The (100) surface plane of Ge2Si5 (space group C2/m, no. 12) (15.7 Å film, hydrogen-capped) was studied in LAK, where its electron affinity equals 3.42 eV.
The (10-10) surface plane of Cu2Al (space group P-3m1, no. 164) (3.6 Å film) was studied in HSE, where its work function equals 3.79 eV.
A Ga_Pb center in LiPbBr3 (space group P2_1/m, no. 11) (1 in 6) was studied in r²SCAN, where its substitution energy equals 1.60 eV.
MoNi7 (space group P-6m2, no. 187) was studied in mBEEF, where its density of states within about 0.4 eV of the Fermi level equals 1.379 states/eV per atom.
N substituting for O (site 1 of 9) in US2O9 (space group P-1) (1 in 18) was studied in MACE-MPA-0 (machine-learned potential), where its substitution energy equals 4.26 eV.
In experiments on PdCu3 (P4/mmm), the volume is 12.50 Å³/atom (diffraction). PdCu3 (space group P6_3/mmc, no. 194) was studied in MACE-MPA-0 (machine-learned potential), where its volume equals 12.9 Å³ per atom.
An In_Sb center (site 2 of 3) in hexagonal Sb2Te (1 in 24) was studied in r²SCAN, where its density of states within about 0.4 eV of the Fermi level equals 0.170 states/eV per atom.
Within HISS, the (001) surface plane of Ti3Cu2Al4 (space group C2/m, no. 12) (13.5 Å film) (remark: doubtful: it includes the strain energy of another functional's geometry) is found to have a surface energy of 1.87 J/m².
Ca3PBr3 (space group Pm-3m, no. 221) was studied in LAK, where its formation energy equals -2.11 eV per atom.
Within r²SCAN, Cd substituting for Ga (site 2 of 5) in Y2PdGa7 (space group P-4m2) (1 in 28) is found to have a lattice constant a of 4.178 Å, a lattice constant c of 10.71 Å, a mean distance from the doped site to its 4 nearest neighbours of 2.646 Å and a change in volume per atom of 0.522 %.
A neutral P vacancy (site 2 of 2) in In5P3Sb2 (space group C2) (40-atom cell, from the pure elements) was studied in r²SCAN, where its formation energy equals 2.23 eV.
Within GGA-PBEsol, the (100) surface plane of TaCoNi (space group I4mm, no. 107) (6.2 Å film) is found to have a surface energy of 3.00 J/m².
CdHg3STe3 (space group Amm2) was studied in Stillinger-Weber (force field), where its bulk modulus equals 47 GPa.
Within HSE, Ta3Nb5N12 (space group Pm, no. 6) (remark: doubtful: it includes the strain energy of another functional's geometry) is found to have a formation energy of -1.06 eV per atom.
Within rVV10, a 2D slab of Sb2CrS6 (space group C2/m, no. 12) (1 layer) is found to have a density of states within about 0.2 eV of the Fermi level of 0.346 states/eV per atom, a spin polarisation near the Fermi level of -53.41 % and a largest spin moment on one atom of 2.417 μB.
An O_P center in a sheet of GeP (1 in 18) was studied in HSEsol, where its theoretical widest gap near the Fermi level equals 0.619 eV, its net spin moment of the cell equals 1 μB and its largest spin moment on one atom equals 0.082 μB.